TPSS predicts that KLaO2 (R-3m) has a volume of 18.9 Å³ per atom. In the lab, it shows a volume of 18.49 Å³/atom (diffraction).
optB88-vdW predicts that delafossite RhCuO₂ (R3̄m, No. 166) (+1.6% biaxial strain in the (0001) plane) has a volume of 12.4 Å³ per atom. Experimentally, unstrained RhCuO2 (R-3m) has a volume of 11.71 Å³/atom (diffraction).
CHGNet 0.3.0 (machine-learned potential) predicts that trigonal SnAg₃ (P3̄m1, No. 164) has a volume of 20.4 Å³ per atom. When SnAg3 (Pmmn) is measured, the volume is 18.49 Å³/atom (diffraction).
PET-OMat-S (machine-learned potential) predicts that ω-Ti (at 8 GPa) has a volume of 16.0 Å³ per atom. Experiment gives Ti (P63/mmc) at ambient pressure a volume of 17.64 Å³/atom (diffraction).
MS2 predicts that sphalerite ZnTe has a volume of 27.9 Å³ per atom. In the lab, ZnTe (F-43m) shows a volume of 28.22 Å³/atom (diffraction).
PBE gives AlB2-type TaB2 (P6/mmm) a volume of 9.2 Å³ per atom. Measurements on it find a volume of 8.98 Å³/atom (diffraction).
Stillinger-Weber (force field) gives trigonal ordered ZnS₀.₅Se₀.₅ (P3m1, No. 156) (-0.5% biaxial strain in the (0001) plane) a volume of 21.3 Å³ per atom.
r²SCAN gives cubic CsCdCl3 (Pm-3m) a volume of 29.1 Å³ per atom. As measured, it has a volume of 28.12 Å³/atom (diffraction).
r²SCAN predicts that rock-salt CaO (Fm3̄m, No. 225) (at 12 GPa) (remark: doubtful: the cell isn't fully relaxed) has a volume of 12.8 Å³ per atom. Experimentally, CaO (Fm-3m) at ambient pressure has a volume of 13.95 Å³/atom (298 K, diffraction).
SevenNet-0 (machine-learned potential) gives AlB2-type ScB₂ (P6/mmm, No. 191) a volume of 10.1 Å³ per atom. Measurements on it find a volume of 10.08 Å³/atom (diffraction).
r²SCAN gives cubic BiAgRb₂Cl₆ (Fm3̄m, No. 225) a volume of 30.9 Å³ per atom.
PET-OMAD-S (machine-learned potential) gives L10 PdCu a volume of 13.0 Å³ per atom. In the lab, PdCu (Pm-3m) shows a volume of 13.34 Å³/atom (diffraction).